Calculated properties

InGaAlSb3 in Cm, no. 8 (input geometry with Cm symmetry, configuration 1) was studied in LAK, where its calculated minimum direct band gap equals 0.694 eV.
Within PET-OMat-S (machine-learned potential), Hf2ZrVO8 in Cmmm is found to have a bulk modulus B_0 of 205 GPa.
HgZnSnS4 in I-4 (-4.5% uniaxial strain along [110], other dimensions held) was studied in HSE06@PBE, where its calculated band gap equals 2.06 eV.
NbRu2Al in Fm-3m, no. 225 (at 1.5 gigapascals) was studied in RPBE, where its cell volume per atom equals 14.9 Å³ per atom. Experimentally, NbRu2Al (Fm-3m) at ambient pressure has a volume of 14.43 Å³/atom (diffraction).
Within HSE06@PBE, a two-dimensional crystal of HfZrSe4 (+0.8% equibiaxial in-plane strain) is found to have a calculated band gap of 1.36 eV.
NaHg2 in P6/mmm was studied in rVV10, where its electronic DOS in a window of about ±0.2 eV centered on the Fermi energy equals 0.367 states/eV per atom.
CuPt-ordered InGaP2 ((0001)-plane biaxial strain: -1.5%) was studied in MACE-MPA-0 (machine-learned potential), where its lowest ω_opt(Γ) (< 0 if imaginary) equals 66.80 cm-1.
NaPbI3 in Pm-3m, no. 221 was studied in MS2, where its cell volume per atom equals 49.3 Å³ per atom.
PdNi3Ge2Si2 in Pm, no. 6 ((001)-plane biaxial strain: +2%) was studied in PBE, where its cell volume per atom equals 14.0 Å³ per atom.
Within PBE, TiMoN2 in P-3m1, no. 164 is found to have a ρ_calc of 7.175 g/cm3, an average nearest-neighbor distance of 2.147 Å, an a-axis lattice constant of 2.876 Å and a lattice parameter c of 22.20 Å.
NaAuF4 in I4/mcm, no. 140 (+2% biaxial strain in (110), no Poisson relaxation) was studied in PBE (remark: doubtful), where its hole effective mass (harmonic mean over directions) equals 2.607 mₑ.
Within MACE-MPA-0 (machine-learned potential), ZrTi2O6 in C222, no. 21 is found to have a cell volume per atom of 22.0 Å³ per atom.
Within PBE, SnSiGe2 in C2/m, no. 12 ((001)-plane biaxial strain: +2%) is found to have an energy relative to the unstrained structure of 6.964 meV per atom and an avg. in-plane stress (+ = tension) of 2.143 GPa.
Within PBEsol, Si3C in R3m, no. 160 (-3% axial strain in the [0001] direction) is found to have a lowest ω_opt(Γ) (< 0 if imaginary) of 136.2 cm-1.
Within PBE, MgZn6O7 in Imm2 is found to have a m_e* of 0.17 mₑ.
Within PBE, GaAlN2 in R3m, no. 160 ((0001)-plane biaxial strain: +1%) is found to have an out-of-plane strain normal to (0001) of -0.372 %.
LaSb2 in Cmce, no. 64 (+2.4% biaxial strain in (001), no Poisson relaxation) was studied in PBEsol (remark: doubtful), where its electronic DOS in a window of about ±0.4 eV centered on the Fermi energy equals 0.436 states/eV per atom and its energy relative to the unstrained structure equals 15.57 meV per atom.
Within MACE-MPA-0 (machine-learned potential), PbZnSnS4 in R3m, no. 160 (remark: doubtful: it includes the strain energy of another functional's geometry) is found to have a formation energy of -0.39 eV atom⁻¹.
Sn2Si in P3m1, no. 156 was studied in PBEsol (remark: doubtful), where its isotropic shear modulus μ (Hill approximation) equals 17.03 GPa, its Young's modulus (Voigt–Reuss–Hill average) equals 45.69 GPa, its single-crystal elastic constant C11 equals 71.17 GPa, its single-crystal elastic constant C12 equals 48.85 GPa, its single-crystal elastic constant C13 equals 23.10 GPa and its single-crystal elastic constant C33 equals 99.43 GPa.
Within GFN1-xTB (tight binding), Mo3ReS8 in Imm2, no. 44 ((010)-plane biaxial strain: +1%) (remark: doubtful: it relaxed to a cell whose proportions differ from the given one's by over 8%) is found to have an electronic DOS in a window of about ±0.4 eV centered on the Fermi energy of 0.230 states/eV per atom, an energy relative to the unstrained structure of 1.926 meV per atom and an avg. in-plane stress (+ = tension) of 1.743 GPa.
Within r2SCAN, L12 MnZn3 (remark: not the ground state) is found to have an electronic DOS in a window of about ±0.2 eV centered on the Fermi energy of 0.478 states/eV per atom, a Fermi velocity averaged over the Fermi surface of 6.584 10⁵ m/s, a degree of spin polarisation around E_F of -44.37 % and a max. atomic spin moment m_s of 3.604 μB. As measured, MnZn3 (α) has an ordered moment of 2.5 μB (for Mn, neutron diffraction).
Within LDA, TiNbVN3 in Imm2, no. 44 ((100)-plane biaxial strain: +1.5%) is found to have a cell volume per atom of 9.5 Å³ per atom.
LaAl2GaO6 in R3 was studied in PBEsol, where its bulk modulus B_0 equals 189 GPa.
Within PBEsol, BaCaTi2O6 in Amm2, no. 38 (remark: doubtful) is found to have a hole effective mass (harmonic mean over directions) of 1.264 mₑ.